Calculated properties

HSE06 gives K₃RbCs₂Sb₂ (#115) a theoretical band gap of 1.55 eV.
HSE06 predicts that MgNaAs (#129) has a theoretical band gap of 1.78 eV.
HSE06 predicts that NaKSe (#62) has a theoretical band gap of 3.11 eV.
r2SCAN+rVV10 gives Ni₂Mn₂P₂O (#139) a theoretical band gap of 0.00 eV.
HSE06 predicts that AlMnSb₂O₆ (#2) has a theoretical band gap of 2.65 eV.
r2SCAN predicts that ZnRhRuV (#129) has a theoretical band gap of 0.00 eV.
HSE06 predicts that RbCoO2 (Pna21) has a theoretical band gap of 3.16 eV.
HSE06 gives PtK₂As₂ (#63) a theoretical band gap of 0.00 eV.
PBE predicts that PbNiF6 (R-3) has a theoretical band gap of 1.09 eV.
HSE06 predicts that NaLiTeO4 (P2/c) has a theoretical band gap of 3.93 eV.
r2SCAN predicts that Mg₂NF (#141) has a theoretical band gap of 2.91 eV.
r2SCAN predicts that TlRu₂Pa (#225) has a theoretical band gap of 0.00 eV.
HSE06 gives MnLi₂N₂ (#82) a theoretical band gap of 0.00 eV.
HSE06 gives CdCu₂O₂ (#122) a theoretical band gap of 1.40 eV.
In the lab, CsCl (CsCl type, Pm-3m) shows a band gap of 8.3 eV (mostly low-temperature values). HSE06 predicts that cesium chloride (#187) has a theoretical band gap of 6.19 eV.
r2SCAN gives Re₃Ba₅O₁₅Cl (#185) a theoretical band gap of 3.06 eV.
HSE06 predicts that Y₆Se₁₁ (#6) has a theoretical band gap of 0.69 eV.
DD-r2SCANH predicts that potassium cyanate (#46) has a theoretical band gap of 8.86 eV.
PBE gives Lu2Mo3Si4 (P21/c) a theoretical band gap of 0.00 eV.
HSE06 gives BaNiC2 (Cmcm) a theoretical band gap of 0.38 eV.
r2SCAN gives Eu₂BrF₃ (#164) a theoretical band gap of 0.86 eV.
DD-r2SCANH with spin-orbit coupling predicts that ZnNaP (#129) has a theoretical band gap of 1.90 eV.
In the lab, CuSe2Cl (P21/c) shows a band gap of 1.45 eV. r2SCAN+rVV10 predicts that CuSe₂Cl (#24) has a theoretical band gap of 0.56 eV.
DD-RSH-CAM with spin-orbit coupling gives BiAlB₂O₆ (#148) a theoretical band gap of 5.75 eV.